DFT results

1. FeVO₄ in Imma, #74: AM05 largest on-site spin moment 3.766 μB [experimental value: FeVO4 (P-1): ordered moment = 4.51 μB (for Fe, the largest of three sites, along the ellipse's major axis, at 2 K, by neutron diffraction)]
2. NiTa₂O₆ in P4₂/mnm, #136: HSE largest on-site spin moment 1.758 μB [experimental value: ordered moment = 1.6 μB (for Ni, 1.5 K, neutron powder diffraction)]
3. NiBF5 in C2/c: r²SCAN+rVV10 (remark: not the ground state) largest on-site spin moment 1.765 μB
4. Bi₄V₂O₁₁ in P1̄, #2, neutral vanadium on the Bi site (site 2 of 2), simulation box of 34 atoms: HSE (remark: doubtful: two programs disagree under PBEsol) largest on-site spin moment 1.630 μB
5. Gd₄Nb₄PO₁₅ in P1, #1: GGA-PBEsol largest on-site spin moment 6.877 μB
6. zircon-type ScVO4 in I41/amd, Re substituting for V, 1 in 8: HSE (remark: doubtful: two programs disagree under PBEsol) largest on-site spin moment 0.890 μB
7. Cr2Se2ClI in Pmm2, sheet, 1 layer: MS-B86bl largest on-site spin moment 3.082 μB
8. MnPt₃O₆ in Cmmm, #65: r²SCAN+rVV10 (remark: not the ground state) largest on-site spin moment 4.395 μB